First-principles data

Ge13Si3 (Cm), [010] axis strained by -1.5%, remaining dimensions unchanged / GFN1-xTB (tight binding) (remark: doubtful: the gap is so narrow that the bands may be crossed or inverted) / computed bandgap: 0.10 eV
TaWS2Se2 (P3m1) / DFT-LDA / computed bandgap: 0.00 eV
IrO2 (Pa-3), +2% biaxial (111) strain at constant perpendicular cell length / DFT (PBEsol) / computed bandgap: 0.00 eV [lab value: unstrained IrO2 (rutile, P42/mnm): band gap = 0 eV (metallic, no gap)]
wurtzite GaP / HSE06@PBE / computed bandgap: 2.16 eV [lab value: GaP (P63mc): band gap = 2.19 eV (nanostructure, film, 10 K, photoluminescence excitation)]
3R-WS2 (R3m) / DFT-LDA / computed bandgap: 0.82 eV [lab value: optical gap = 2.07 eV (3R)]
rhombohedral KNbO3 (R3m) / MS2 / computed bandgap: 2.27 eV
15R-ZnS (R3m), +6.75% shear strain between [11-20] and [1-100] / mBJ / computed bandgap: 3.65 eV [lab value: unstrained ZnS (cubic, F-43m): band gap = 3.8 eV (single crystal)]
rhombohedral Al4C3, -1.5% (0001) biaxial strain / r2SCAN meta-GGA / computed bandgap: 1.67 eV [lab value: unstrained Al4C3 (R-3m): band gap = 3.0 eV (approximate value)]
HfZrO4 (Cmmm), -2% biaxial strain in the (001) plane / PBE0@PBE / computed bandgap: 6.54 eV
HfZrS2Se2 (Pm), [010] axis strained by +2.4%, remaining dimensions unchanged / HSE06@PBE / computed bandgap: 1.35 eV
AgBr (Fm-3m), in the AgCl lattice / WC / computed bandgap: 0.47 eV [lab value: unstrained AgBr (Fm-3m): band gap = 2.5 eV (powder, UV-vis diffuse reflectance)]
rhombohedral Bi2Se3 (R-3m) / HSEsol / computed bandgap: 0.50 eV [lab value: band gap = 0.27 eV (tetradymite, 298 K)]